Compound	Space group	Functional	Result	measured
K3YAs2O6	P-3m1, No. 164	r2SCAN	electrons per atom (filled shells, As 4p) 1.8; band centre from the valence band top (filled shells, As 4p) -3.71 eV; electrons per atom (filled shells, O 2p) 5.0; band centre from the valence band top (filled shells, O 2p) -2.60 eV	-
Li2SmSbSe4	P2/m	r2SCAN	hole mass (at 18° from c) 0.16 m_e; hole mass (at 18° from the normal to the bc plane) 0.54 m_e; hole mass (along b) 0.83 m_e	-
Ag2TaNbO6	P4/mmm	r2SCAN	mean Bader basin volume (Ag) 17.2 Å³; mean Bader basin volume (Ta) 8.8 Å³; mean Bader basin volume (Nb) 8.7 Å³; mean Bader basin volume (O) 12.0 Å³	-
LiLu2OsO6	P21/c, No. 14	r2SCAN	quadrupole coupling size (Lu) 1808 MHz; highest NQR line (Lu) 360 MHz	-
ScCu5	F-43m	r2SCAN	bulk modulus 136 GPa	-
CsDy(C2O4)(SO4)·H2O	P21/c	r2SCAN+rVV10	electrons per atom (filled shells, Cs 5p) 6.0; band centre from the valence band top (filled shells, Cs 5p) -5.54 eV; electrons per atom (filled shells, Dy 5d) 1.2; band centre from the valence band top (filled shells, Dy 5d) -4.15 eV; electrons per atom (filled shells, H 1s) 0.4; band centre from the valence band top (filled shells, H 1s) -6.83 eV	-
PdSn2	I41/acd, No. 142	r2SCAN	energy of formation -0.3 eV per atom	formation enthalpy -150 kJ/mol (at 300 K, by direct drop calorimetry)
UNTe	P4/nmm, No. 129	r2SCAN	site moments (U) 1.13 μB; site moments (N) -0.14 μB; site moments (Te) -0.23 μB	-
Ba3ZnSb2O9	P-3m1, No. 164	r2SCAN	mean electron mass 0.21 electron masses	-
Y4P3	R-3m	r2SCAN+rVV10	states at the Fermi level 0.29 per eV per atom	-
Zr2ZnAl	Cmmm	r2SCAN	wavelength (dip in reflectance) 470 nm; reflectance (dip in reflectance) 45 %	-
RuPt4	R-3m, No. 166	r2SCAN	resistivity times mean free path along worst axis 8.33 ×10⁻¹⁶ Ω m²	-